Compound	Symmetry	Case	Functional	Remark	Volume per atom [Å3/atom]	measured
Li₃Ag	Fm3̄m	-	PW91	-	16.9	-
PtCoSi	F4̄3m	-	PBE	-	14.6	-
K₂BiAsSnS₆	P3	-	r2SCAN	-	27.1	-
Ca3Ga8	Immm	+2% biaxial strain in the (001) plane	r2SCAN	-	21.9	-
Au2O	Pn-3m	-	r2SCAN	-	17.7	-
silica	Cc	-3% strain applied along the [100] axis	non-SCC DFTB (tight binding)	-	14.2	unstrained SiO2 (Cc): volume = 14.65 Å³/atom (diffraction)
SnGaSbS4	I-4m2	-	PBEsol	-	21.8	-
ScGa₂AlO₆	R3	+1% strain applied along the [112̄0] axis	MACE-MPA-0 (machine-learned potential)	-	10.2	-
breithauptite (NiSb)	P63/mmc	-	PBEsol	-	16.8	volume = 17.28 Å³/atom (diffraction)
Pb6SSe5	C2/m	-	PW91	-	30.0	-
15R-silicon carbide	-	+1% equibiaxial strain in (0001)	PBEsol	-	10.5	unstrained SiC (P3m1): volume = 10.33 Å³/atom (diffraction)
Pt3S2Se4	Cm	+2% uniaxial strain along [001]	GFN1-xTB (tight binding)	doubtful: it relaxed to a cell whose proportions differ from the given one's by over 8%	19.1	-